Calculated properties

According to HSE06, KAuCl4 in C2/c has a mean atomic volume of 29.9 Å^3/atom. Experimentally, KAuCl4 (P21/c) has a volume of 27.61 Å³/atom (diffraction). According to r2SCAN, In₄TeS in Cm, no. 8 (1/1 superlattice) has a formation energy from the elements of -0.32 eV/atom. At the LDA level, CdY3Al2 in P4/mmm shows a N(E) within ~0.4 eV of EF of 0.589 states/eV per atom. At the GW (G0W0 from r²SCAN) level, La4Se3S3 in Pm (1 + 1 superlattice) shows an optical transition energy (median) of 5.867 eV. At the HSE06 level, NbMoB₄ in P6/mmm, no. 191 (2/2 superlattice) (remark: doubtful: it includes the strain energy of another functional's geometry) shows a formation energy from the elements of -0.53 eV/atom. According to r²SCAN+rVV10, Ge₂STe in Pm, no. 6 (remark: doubtful) has an index of refraction n for 589 nm light of 4.480. At the r2SCAN level, NiPdAl in P4/mbm (1 + 1 superlattice) shows a density ρ of 7.909 g/cm^3, an avg. NN distance rNN of 2.457 Å, an a-axis length of 5.609 Å, a c lattice constant of 5.129 Å, a Pd–neighbour distance averaged over the 15 closest atoms of 2.852 Å and a Ni–neighbour distance averaged over the 15 closest atoms of 2.845 Å. At the WC level, Ag3Au3Sn2 in Pmm2 (1 + 1 superlattice) shows a formation energy from the elements of -0.04 eV/atom. According to PBEsol, NbCrB₃ in C2/m, no. 12 (2/2 superlattice) has a Cr–neighbour distance averaged over the 7 closest atoms of 2.285 Å and a Nb–neighbour distance averaged over the 7 closest atoms of 2.348 Å. According to r2SCAN, Al₂SbAs in P4̄2₁m, no. 113 (2/2 superlattice) has a conduction-band effective mass of 0.26 m_0. According to r²SCAN+rVV10, a sheet of PbAt₂ (bilayer, one layer rotated by 180°, At directly above At) has an IP of 5.94 eV. At the HSE06 level, Sr₂Rh in Fm3̄m, no. 225 shows a N(E) within ~0.4 eV of EF of 0.631 states/eV per atom. At the r²SCAN+rVV10 level, C15 HfCr₂ shows a mean atomic volume of 14.5 Å^3/atom. According to PBEsol+SOC, CrCu₃ in Pm3̄m, no. 221 (remark: not the ground state; doubtful) has a calculated bandgap energy of 0.00 eV. According to PBEsol, ScInN₂ in P4̄2₁m, no. 113 (2/2 superlattice) has a strong-absorption onset (α = 10 μm⁻¹) of 2.796 eV, a 589 nm reflectivity of 23.94 %, an index of refraction n for 589 nm light of 2.907, an extinction coefficient at 589 nm of 0.147, an index of refraction n for 193 nm light of 1.851 and an extinction coefficient at 193 nm of 2.233. According to optB88-vdW, Au₂NiGa in I4/mmm, no. 139 has a calculated bandgap energy of 0.00 eV. According to r2SCAN, HfTiAs in I4/mmm, no. 139 (1/1 superlattice) has a density ρ of 9.335 g/cm^3, an avg. NN distance rNN of 2.626 Å, an a-axis length of 3.866 Å, a c lattice constant of 14.34 Å, a Ti–neighbour distance averaged over the 5 closest atoms of 2.732 Å and a Hf–neighbour distance averaged over the 5 closest atoms of 2.753 Å. At the BEEF-vdW level, Rb₂SrCaAsP in Pmm2, no. 25 (1/1 superlattice) shows a harmonic mean of the directional hole effective masses of 1.083 m_0, a modulus of rigidity (Hill average) of 9.55 GPa, an E_VRH of 24.69 GPa, a maximum zone-centre phonon frequency ω_max of the modelled cell of 214.8 cm⁻¹, a Poisson's ratio (Voigt–Reuss–Hill average) of 0.293 and a vL (polycrystal) of 3.300 km/s. At the r2SCAN level, TiV3 in P4/nmm shows an a-axis length of 3.011 Å, a c lattice constant of 12.58 Å, a density ρ of 5.845 g/cm^3, an avg. NN distance rNN of 2.600 Å and a Ti–neighbour distance averaged over the 13 closest atoms of 2.890 Å. At the optPBE-vdW level, CoVSe₃ in P2₁/m, no. 11 shows a mean atomic volume of 18.0 Å^3/atom. At the r2SCAN level, CaLaCu2Si2Ge2 in Cm (2 + 2 superlattice) shows a Si–neighbour distance averaged over the 3 closest atoms of 2.406 Å and a Ge–neighbour distance averaged over the 3 closest atoms of 2.461 Å. According to PBEsol, purple plague (AuAl₂) in Fm3̄m, no. 225 has a Poisson's ratio (Voigt–Reuss–Hill average) of 0.338, a vL (polycrystal) of 4.713 km/s, a transverse sound velocity vt of the polycrystalline aggregate of 2.332 km/s and a Debye temperature ΘD from the average sound velocity of 297.3 K. Measurements on it find a Debye temperature of 192 K (from 197Au recoil-free fraction, Mössbauer recoil-free fraction). At the PET-OMat-S (machine-learned potential) level, VCrGaC in P3̄m1, no. 164 shows a compression modulus of 163 GPa. According to BLYP, Ca₂LaGeN in P4/mmm, no. 123 has a formation energy from the elements of -0.98 eV/atom. At the PBEsol+U+SOC level, NaCuMnTeSe in P3m1, no. 156 (1/1 superlattice) shows a maximum atom-resolved spin moment of 4.516 μB and a largest magnitude of the atomic orbital moment μL of 0.003 μB. According to PBEsol, In₃GaTeSeS₂ in Pm, no. 6 (1/1 superlattice) has a Se–neighbour distance averaged over the 3 closest atoms of 2.675 Å and a Te–neighbour distance averaged over the 3 closest atoms of 2.712 Å. According to HISS, Zr₃Ti₃CN₂ in P31m, no. 157 (1/1 superlattice) has a calculated bandgap energy of 0.00 eV. At the SevenNet-l3i5 (machine-learned potential) level, Hf3Pt2Ni in P21/m shows a modulus of rigidity (Hill average) of 28.12 GPa, an E_VRH of 79.42 GPa, a Poisson's ratio (Voigt–Reuss–Hill average) of 0.412, a vL (polycrystal) of 3.526 km/s, a transverse sound velocity vt of the polycrystalline aggregate of 1.364 km/s and a Debye temperature ΘD from the average sound velocity of 175.6 K. At the MACE-MPA-0 (machine-learned potential) level, CaMgLa₂Ga₈ in P4̄m2, no. 115 (2/2 superlattice) shows a formation energy from the elements of -0.41 eV/atom. At the PBEsol+DMFT level, Sc₂IrCo in Fm3̄m, no. 225 shows a maximum PM-phase persistent d-shell moment of 0.318 μB, an instantaneous d-shell moment (maximum over sites) of 1.442 μB and a quasiparticle mass enhancement factor m*/mb of 1.598. At the PBEsol level, VMoNi₄ in Pmmm, no. 47 (1/1 superlattice) shows a compression modulus of 248 GPa. At the r2SCAN level, InSe in Pnnm, no. 58 shows a formation energy from the elements of -0.64 eV/atom. Experiment gives InSe (phase not stated) a formation enthalpy of -120 kJ/mol, or -0.622 eV/atom.